crystal; space group; measured; theory; volume [Å³/atom]
LaGaGeO₅; C2/c; -; r2SCAN meta-GGA; 12.5
KCuO₂; P4/mbm; KCuO2 (Cmcm): volume = 17.39 Å³/atom (diffraction); r2SCAN+U; 13.9
Al₆Si₆B₇N₇Se₆; P3; -; r2SCAN+rVV10; 17.5
TlCu2AsS4; Ama2; -; HSE06 hybrid DFT; 22.6
Zr₂CoAs₂; P6₃/mmc; -; DFT (PBEsol); 16.9
BeWN₂; R3m; -; r2SCAN meta-GGA; 8.9
KGaSb4; Pnma; -; r2SCAN+rVV10; 32.4
NaPrSnSe3; Imm2; -; r2SCAN+rVV10; 27.4
Sr₄Bi₃Br; Pm3̄m; -; r2SCAN+rVV10; 37.7
CdS; P4/nmm; CdS (F-43m): volume = 24.81 Å³/atom (diffraction); r2SCAN+rVV10; 21.6
Nb2O3F3; I213; -; r2SCAN+rVV10; 15.5
Mg₂Si₅O₁₂; C222; -; r2SCAN meta-GGA; 13.8
BeSnSb₂; I4̄2d; -; r2SCAN+rVV10; 27.8
MoTeO₆; R3̄; -; r2SCAN meta-GGA; 12.1
BaPdAs₂O₇; C2/m; -; r2SCAN+rVV10; 15.6
ordered Ca₃Al₂Sb₃.₇₅As₀.₂₅; Pm; -; r2SCAN meta-GGA; 29.1